Calculated properties

crystal, symmetry, system, observed, method, remark, result
PbCaSn2O6, "I-42m, No. 121", -, -, PBE, -, formation enthalpy -1.78 eV atom⁻¹
Hg4Cr2As3I3, "Pm, No. 6", "biaxial ε∥ = -0.75%, (100) plane", -, PBEsol, -, "near-Fermi-level density of states (DOS, window half-width ≈ 0.4 eV) 0.246 states/eV per atom; spin polarization near EF 70.78 %; maximum local spin moment 3.776 μB; strain energy per atom 0.466 meV atom⁻¹; average of the two in-plane principal stresses (tension taken as positive) -0.247 GPa"
CuMnSb, "I-4m2, No. 119", [100] axis strained uniaxially by -1.5%, "unstrained CuMnSb (F-43m): ordered moment = 3.8 μB (single crystal, for Mn, single-crystal neutron diffraction at low temperature)", PBEsol, -, "near-Fermi-level density of states (DOS, window half-width ≈ 0.4 eV) 0.408 states/eV per atom; maximum local spin moment 3.824 μB; strain energy per atom 1.411 meV atom⁻¹; σ (uniaxial, tension positive) -1.497 GPa"
TiCoNiSi6, "P3m1, No. 156", "uniaxial strain ∥ [1-100]: +2%, transverse dimensions constant", -, AM05, -, "strain energy per atom 3.894 meV atom⁻¹; σ (uniaxial, tension positive) 4.543 GPa"
MgZnO2, Pmc21, +2% uniaxial strain along [100], -, PET-OMat-S+D3(BJ) (machine-learned potential), without LO-TO splitting, ω_max(Γ) 553 cm^-1
CsLuS2, R-3m, -, -, PET-MAD-S 1.6 (machine-learned potential), -, cell volume per atom 27.6 A^3/atom
MoO3, -, "sheet, +1.5% biaxial strain in its plane", -, GLLB-SC, -, hole effective mass mh* harmonically averaged over directions 1.409 m_0
CdHgBe2S4, P3m1, +1.5% uniaxial strain along [0001], -, PBEsol, -, average lateral strain -0.528 %
MgZn2S2Se, "P3m1, No. 156", -, -, PET-OMAD-S+D3(BJ) (machine-learned potential), -, cell volume per atom 20.7 A^3/atom
ScInSe2Te, -, 2D slab, -, r²SCAN+D3(BJ), -, lowest zone-center optical phonon frequency (negative if imaginary) 11.68 cm^-1
ScTaO4, "C2/c, No. 15", -, -, PBEsol, -, energy relative to the P-4m2 phase -73.28 meV atom⁻¹
PbCaH4, "Pmn21, No. 31", -, -, PBE, -, cell volume per atom 13.2 A^3/atom